Calculated properties

| Crystal | Symmetry | Functional | Remark | Volume [Å³/atom] | experiment |
|---|---|---|---|---|---|
| Sb4Se3SI4 | Pm | DFT-PBEsol | - | 33.0 | - |
| wurtzite GaP | P63mc | PET-OMAD-S (machine-learned potential) | - | 20.1 | GaP (F-43m): volume = 20.24 Å³/atom (diffraction) |
| CaF4Pb | P21/m | PET-MAD-S 1.6 (machine-learned potential) | - | 14.3 | - |
| AsCa2Mg4N3 | Cm | PET-MAD-S 1.6 (machine-learned potential) | - | 15.6 | - |
| Sn3Ge3P5N3 | P-6 | MACE-MPA-0 (machine-learned potential) | doubtful: it relaxed to a cell whose proportions differ from the given one's by over 8% | 20.3 | - |
| Al4As3P | P-43m | DFT-PBEsol | - | 22.2 | - |
| ScIn3O6 | R3 | DFT-PBE | - | 13.0 | - |
| MoTe4W | Pmn21 | PBE+D3(BJ) | - | 24.5 | - |
| BaSrTiHfO6 | I-4 | DFT-PBEsol | - | 13.0 | - |
| GaO3Sc | R32 | DFT-PBEsol | - | 10.7 | - |
| MgO | - | rSCAN | - | 9.2 | volume = 9.31 Å³/atom (296 K, diffraction) |
| α-Sn | Fd-3m | PET-OMat-S (machine-learned potential) | - | 36.8 | volume = 34.19 Å³/atom (diffraction) |